Calculated properties

Compound & Space group & Case & expt. & Functional & Remark & Result \\
\hline
nickel(II) tungstate (NiWO$_4$) & P2/c & - & a = 4.599, b = 5.664 Å (monoclinic wolframite, 300 K, powder XRD, on the paper's own axes) & BEEF-vdW & - & cell parameter a 4.645 Å; b 5.757 Å; c-axis length 4.969 Å; β angle 89.98 deg \\
Cu2Sb-type dimanganese antimonide & - & - & volume = 18.17 Å³/atom (diffraction) & PBE & - & volume per atom 16.6 A^3/atom \\
gamma-TiAl & P4/mmm & - & - & optB88-vdW & - & c$_{33}$ 170 GPa; c$_{44}$ 108 GPa; c$_{66}$ 40.9 GPa \\
Ge1 In2 Na2 Se6 & Cc & - & volume = 28.33 Å³/atom (293 K, diffraction) & PBE0 & - & volume per atom 29.7 A^3/atom \\
yttrium hexaboride (YB$_6$) & Pm-3m & - & Young's modulus = 383 GPa & B3LYP & - & isotropic modulus of rigidity 77.9 GPa; Young's modulus of a randomly oriented polycrystal 203 GPa; polycrystalline Poisson's ratio ν 0.306; c$_{11}$ 465 GPa; c$_{12}$ 29.6 GPa; c$_{13}$ 29.6 GPa \\
blue bronze K$_3$Mo$_{10}$O$_{30}$ & - & - & - & PBE0 & - & cell parameter a 18.896 Å; b 7.496 Å; c-axis length 10.179 Å; β angle 119.96 deg \\
LuAu2 & I4/mmm & - & a = 3.623, c = 8.875 Å (MoSi2 type) & PBE0 & - & cell parameter a 3.657 Å; c-axis length 8.989 Å \\
TiBr2 & P-3m1 & - & formation enthalpy = -405.43 kJ/mol (powder, 298 K) & PBE+D3 & - & ΔH$_f$ -1.06 eV atom⁻¹ \\
platinum diselenide (PtSe$_2$) & P-3m1 & - & - & r2SCAN & - & binding energy per atom relative to free atoms 4.04 eV atom⁻¹ \\
fluorite-type SrCl2 & Fm-3m & - & volume = 28.30 Å³/atom (diffraction) & B3LYP & - & volume per atom 29.7 A^3/atom \\
hexagonal tungsten carbide & P-6m2 & - & bulk modulus = 384 GPa (WC type) & r2SCAN & - & bulk elastic modulus 407 GPa \\
beta-cadmium diphosphide & - & - & - & BLYP & - & ΔH$_f$ -0.19 eV atom⁻¹ \\
CaWO4 & I41/a & - & shear modulus = 37.4 GPa (scheelite, single crystal, 298 K, isotropic average), Young's modulus = 96 GPa, Poisson's ratio = 0.29, C11 = 146 GPa (tetragonal, single crystal, 298 K), C12 = 65.2 GPa (1.5 K, ultrasound velocities), C13 = 41 GPa (scheelite, single crystal, 298 K) & MS2 & - & isotropic modulus of rigidity 35.1 GPa; Young's modulus of a randomly oriented polycrystal 92.1 GPa; polycrystalline Poisson's ratio ν 0.312; c$_{11}$ 145 GPa; c$_{12}$ 65.9 GPa; c$_{13}$ 46.8 GPa \\
cubic titanium tetrabromide & - & - & formation enthalpy = -616.5 kJ/mol, or -1.278 eV/atom (powder, 298.15 K, calorimetry of the direct reaction of titanium with bromine) & LDA & - & ΔH$_f$ -1.12 eV atom⁻¹ \\
α-Bi$_2$O$_2$(SeO$_3$) & - & - & - & r2SCANh & - & high-frequency dielectric constant 4.41 \\
B6 Br1 K3 O10 & R3m & - & a = 10.125, c = 8.869 Å (296 K, diffraction) & rVV10 & - & cell parameter a 10.178 Å; c-axis length 8.833 Å \\
β-manganese monoboride & - & - & saturation moment per atom = 0.96 μB & r2SCAN & - & total magnetic moment per atom 1.04 Bohr magnetons per atom \\
beta-GaS & P63/mmc & on the r2SCAN+rVV10 structure & smallest direct gap = 3.05 eV & QSGW with the vertex & - & calculated smallest direct gap 3.36 eV \\
calcite-type magnesium carbonate & - & - & - & r2SCAN+D3 & - & high-frequency dielectric constant 2.67 \\
Cu2MnAl Heusler alloy & Fm-3m & - & volume = 13.17 Å³/atom (diffraction) & SCAN & - & volume per atom 12.6 A^3/atom \\
potassium chloride (KCl) & - & - & highest zone-centre phonon = 145.4 cm⁻¹ & revPBE+D3 & without LO-TO splitting & top zone-centre optical mode 139 cm^-1 \\
galena (PbS) & Fm-3m & - & electronic permittivity = 17.2 (NaCl type, 300 K) & RPBE & - & high-frequency dielectric constant 14.1 \\
chalcopyrite zinc germanium arsenide & - & - & volume = 22.40 Å³/atom (diffraction) & LAK & - & volume per atom 23.8 A^3/atom \\
CeNiC2 & Amm2 & - & ordered moment = 0.25 μB (orthorhombic CeNiC2 type, for Ce, neutron diffraction) & RPBE & - & Ce spin magnetic moment m$_s$ 0.52 Bohr magnetons \\
defect chalcopyrite zinc thiogallate & - & at the r²SCAN equilibrium geometry & - & QSGW & - & calculated E$_g$ 4.51 eV \\
LaAgSb2 & P4/nmm & - & - & RPBE & - & volume per atom 27.8 A^3/atom \\
lead monoxide (PbO) & P4/nmm & - & volume = 19.88 Å³/atom (300 K, diffraction) & HSE06 & - & volume per atom 22.3 A^3/atom \\
L12 YPt3 & Pm-3m & - & formation enthalpy = -347.6 kJ/mol (direct synthesis calorimetry) & PBE & - & ΔH$_f$ -0.99 eV atom⁻¹ \\
Cs2 P2 Se6 Sn1 & P2$_1$/c & - & - & AM05 & - & cell parameter a 10.362 Å; b 13.327 Å; c-axis length 11.162 Å; β angle 94.85 deg \\
α-ThSi2-type LaSi2 & I41/amd & - & - & PBE & - & volume per atom 21.8 A^3/atom \\
rubidium chlorate (RbClO$_3$) & R3m & - & volume = 17.51 Å³/atom (diffraction) & BLYP & it relaxed far from the starting structure & volume per atom 21.5 A^3/atom \\
cubic potassium manganese trifluoride & - & - & C44 = 25.6 GPa (cubic, single crystal, Brillouin scattering) & optB86b-vdW & - & c$_{33}$ 114 GPa; c$_{44}$ 24.5 GPa; c$_{66}$ 24.5 GPa \\